First-principles data

POCl (space group P4/nmm); HSE06+D3; volume 14.6 Å³ per atom
β-elemental tin, uniaxial [100] strain of -1.2%; TPSS; volume 27.6 Å³ per atom [observed: unstrained Sn (I41/amd): volume = 27.05 Å³/atom (diffraction)]